{"formula": "Mg2Zn2SnSiO8", "sg": "Imm2, No. 44", "xc": "DFT-PBE", "mass density [g/cm3]": 4.936, "avg. NN distance r_NN [Å]": 1.893, "cell length a [Å]": 5.960, "unit-cell edge length b [Å]": 6.036, "unit cell dimension c [Å]": 8.493, "average distance from Si to its 4 nearest neighbors [Å]": 1.701}
{"formula": "(010) PtPdCu2 surface", "sg": "C2/m, No. 12", "case": "6.8 Å slab", "xc": "DFT-PBE", "electronic DOS in a window of about ±0.2 eV centered on the Fermi energy [states/eV per atom]": 0.659}
{"formula": "ordered BeBr0.5Cl1.5", "sg": "Cm, No. 8", "xc": "r²SCAN+D3(BJ)", "average distance from Cl to its 2 nearest neighbors [Å]": 2.026, "average distance from Br to its 2 nearest neighbors [Å]": 2.189}
{"formula": "Ti2Pt6Si7Ge", "sg": "P1, No. 1", "case": "pair in the close arrangement", "xc": "PET-OMat-S (machine-learned potential)", "binding energy E_b of the defect pair (negative for attraction) [eV]": -0.053}
{"formula": "rutile vanadium dioxide", "xc": "PBE+U", "electronic DOS in a window of about ±0.2 eV centered on the Fermi energy [states/eV per atom]": 0.578, "spin polarization near the Fermi level [%]": 100, "maximum atom-resolved spin moment [μ_B]": 1.179}
{"formula": "GeSi2O6", "sg": "C2", "xc": "mBJ", "theoretical largest gap near E_F [eV]": 7.075, "theoretical gap between the highest occupied and lowest unoccupied levels [eV]": 7.075}
{"formula": "Hf2ZrSnS8", "sg": "P2/m, No. 10", "case": "Ta_Hf center (site 2 of 2), 1 out of 4", "xc": "PBE+D3(BJ)", "cell length a [Å]": 6.246, "unit-cell edge length b [Å]": 3.585, "unit cell dimension c [Å]": 11.51, "average nearest-neighbor distance at the 6-coordinate dopant site [Å]": 2.485, "ΔV/V (per-atom volumes) [%]": -2.157}
{"formula": "(010) CaMgF4 surface", "sg": "Cmmm, No. 65", "case": "7.1 Å slab", "xc": "PBE+D3", "remark": "doubtful: the cell isn't fully relaxed", "VBM depth below vacuum [eV]": 8.68}
{"formula": "TiTaAl2", "sg": "C2/m, No. 12", "case": "Pb_Al center (next to 4 Al, 5 Ta and 3 Ti), 1 out of 18", "xc": "DFT (LDA)", "cell length a [Å]": 11.77, "unit-cell edge length b [Å]": 3.966, "unit cell dimension c [Å]": 9.019, "average nearest-neighbor distance at the 12-coordinate dopant site [Å]": 2.885, "ΔV/V (per-atom volumes) [%]": 1.384}
{"formula": "(11-20) MnZnO2 surface", "sg": "P-6m2, No. 187", "case": "5.3 Å slab", "xc": "WC", "remark": "not the ground state", "workfunction [eV]": 3.25}
{"formula": "(11-20) Ga2NAs surface", "sg": "P3m1, No. 156", "case": "3.6 Å slab", "xc": "PBEsol+D3(BJ)", "VBM depth below vacuum [eV]": 5.24}
{"formula": "Be3Ga", "sg": "P-6m2, No. 187", "case": "neutral V_Ga center, 48-atom host supercell, Be-rich regime", "xc": "DFT-PBE", "remark": "doubtful: it includes the strain energy of another functional's geometry", "energy of formation [eV]": -0.62}
{"formula": "S-phase MgCuAl2", "xc": "DFT-r2SCAN", "electronic DOS in a window of about ±0.2 eV centered on the Fermi energy [states/eV per atom]": 0.265}
{"formula": "InSn", "sg": "C2/m, No. 12", "xc": "optB88-vdW", "electronic DOS in a window of about ±0.2 eV centered on the Fermi energy [states/eV per atom]": 0.451, "average band velocity magnitude at E_F [10⁵ m/s]": 13.20}
{"formula": "ZrSnGeSi3N8", "sg": "Pm, No. 6", "xc": "r²SCAN+rVV10", "volume [Å³ per atom]": 12.3}
{"formula": "MoSeTe", "sg": "P63mc, No. 186", "case": "2D sheet, 3-layer-thick film", "xc": "PBE+D3(BJ)", "avg. NN distance r_NN [Å]": 2.595, "thickness t measured between outermost atomic centres [Å]": 16.69, "average interlayer spacing [Å]": 6.597}
{"formula": "CsCuO", "sg": "Cmcm", "case": "(100) surface, 5.9 Å film", "xc": "DFT-PBEsol", "theoretical direct gap E_g,dir [eV]": 0.773}
{"formula": "(11-20) MgNiO2 surface", "sg": "R-3m, No. 166", "case": "7.5 Å slab", "xc": "DFT (LDA)", "remark": "doubtful: it includes the strain energy of another functional's geometry", "E_surf [J/m2]": 2.29}
{"formula": "ordered ZnTe0.25Se0.75", "sg": "P-43m, No. 215", "case": "neutral V_Te center, 32-atom host supercell, chemical potentials taken from the elemental phases", "xc": "DFT-PBEsol", "remark": "doubtful: it includes the strain energy of another functional's geometry", "energy of formation [eV]": 3.32}
{"formula": "(100) ordered Zr0.5Ti0.5O2 surface", "sg": "I-4m2, No. 119", "case": "7.8 Å slab", "xc": "rigid-ion Morse (force field)", "E_surf [J/m2]": 1.76}
{"formula": "L12 FeCu3", "sg": "Pm-3m", "xc": "DFT-PBEsol", "remark": "not the ground state", "volume [Å³ per atom]": 11.5}
{"formula": "Ga2NP", "sg": "R3m, No. 160", "xc": "optB88-vdW", "electronic DOS in a window of about ±0.2 eV centered on the Fermi energy [states/eV per atom]": 0.081}
{"formula": "CdBe3SSe3", "sg": "R3m", "xc": "PBE0@PBE", "theoretical largest gap near E_F [eV]": 4.144, "theoretical gap between the highest occupied and lowest unoccupied levels [eV]": 4.144}
{"formula": "(110) zinc blende gallium nitride surface", "case": "6.4 Å slab", "xc": "vdW-DF", "conduction band minimum below the vacuum level [eV]": 4.25, "observed": "GaN (P63mc): electron affinity = 4.1 eV (n-type)"}
{"formula": "(100) low-temperature LaIr2Si2 surface", "case": "4.1 Å slab", "xc": "vdW-DF-cx", "electronic DOS in a window of about ±0.2 eV centered on the Fermi energy [states/eV per atom]": 0.720}
{"formula": "orthorhombic tridymite (silica)", "sg": "C2221, No. 20", "case": "(110) face, 13.2 Å slab", "xc": "DFT-PBE", "VBM depth below vacuum [eV]": 6.53, "observed": "SiO2 (amorphous): ionisation energy = 9.4 eV"}
{"formula": "Ga2AlBN4", "sg": "Pm, No. 6", "case": "neutral Al_Ga center (site 2 of 2), 32-atom host supercell, chemical potentials taken from the elemental phases", "xc": "DFT-PBEsol", "energy of formation [eV]": -1.73}
{"formula": "ZnSiN2", "sg": "P3m1", "case": "(11-20) surface, 4.6 Å film", "xc": "revPBE+D3(BJ)", "remark": "doubtful: it includes the strain energy of another functional's geometry", "E_surf [J/m2]": 1.86}
{"formula": "PtPdGeSi", "sg": "Pmc21, No. 26", "xc": "PET-OMAD-S (machine-learned potential)", "remark": "without LO-TO splitting", "highest-frequency Γ mode without LO–TO splitting [cm-1]": 353}
{"formula": "cubic Ag2O", "sg": "Pn-3m", "xc": "HSEsol", "theoretical band gap E_g [eV]": 1.18, "observed": "band gap = 1.46 eV"}
{"formula": "LiYAlSi2", "sg": "Imm2", "case": "(100) surface, 6.0 Å film", "xc": "DFT-PBEsol", "remark": "doubtful: it includes the strain energy of another functional's geometry", "E_surf [J/m2]": 1.19}
{"formula": "(010) yellow-phase cesium lead iodide surface", "case": "4.8 Å slab", "xc": "DFT-r2SCAN", "VBM depth below vacuum [eV]": 6.23, "observed": "CsPbI3 (orthorhombic perovskite, Pnma): ionisation energy = 6.25 eV (film, UPS with fitted band onset)"}